Computed values

Compound & Space group & Case & measured & Functional & Result \\
\hline
VW intermetallic & R3̄m, #166 & - & - & WC & DOS within ~0.2 eV of E_F 1.115 states/eV per atom; average v_F 4.497 10⁵ m/s \\
HfZrSiO6 & P3m1 & - & - & PW91 & V/N 10.1 Å^3/atom \\
cubic SrTiO3 & Pm-3m & - & volume 11.91 Å³/atom (diffraction) & r2SCAN & V/N 12.0 Å^3/atom \\
AgCu₂Al intermetallic & R3m, #160 & - & - & PET-OMAD-S (machine-learned potential) & C44 23.33 GPa; Poisson's ratio ν_H in the Hill approximation 0.407; longitudinal sound speed in the polycrystalline material 4.473 km/s; S-wave velocity of the polycrystalline material 1.774 km/s; θ_D from the mean sound velocity 251.7 K \\
NbAg intermetallic & P4/mmm, #123 & biaxially strained by +1.5% in the (001) plane & - & PBE & calculated VBM–CBM gap 0.00 eV \\
TiVMn intermetallic & Imma, #74 & using the ZrVMn cell parameters & - & PBE & DOS within ~0.2 eV of E_F 0.672 states/eV per atom \\
tantalum diselenide & - & sheet & - & PBE & work function Φ 4.65 eV \\
calcium fluoride & Pmc2₁, #26 & [100]–[010] shear strain: +3.38% & unstrained CaF2 (Fm-3m): band gap 12.1 eV & HSE06@PBE & calculated VBM–CBM gap 8.61 eV \\
wurtzite gallium arsenide & P6₃mc, #186 & [112̄0]–[11̄00] shear strain: +4.5% & unstrained GaAs (zincblende, F-43m): band gap 1.4 eV & HSE06@PBE & calculated VBM–CBM gap 1.04 eV \\
CuPt-ordered Ga₀.₅Al₀.₅As & R3m, #160 & biaxially strained by +3.6% in the (0001) plane & - & SCAN & V/N 24.1 Å^3/atom \\
Mg2MnGaAl2 & C2/m & - & - & PBE & net magnetic moment μ 0.00 μB/atom \\
cubic dititanium carbide & - & - & - & GFN1-xTB (tight binding) & V/N 12.7 Å^3/atom \\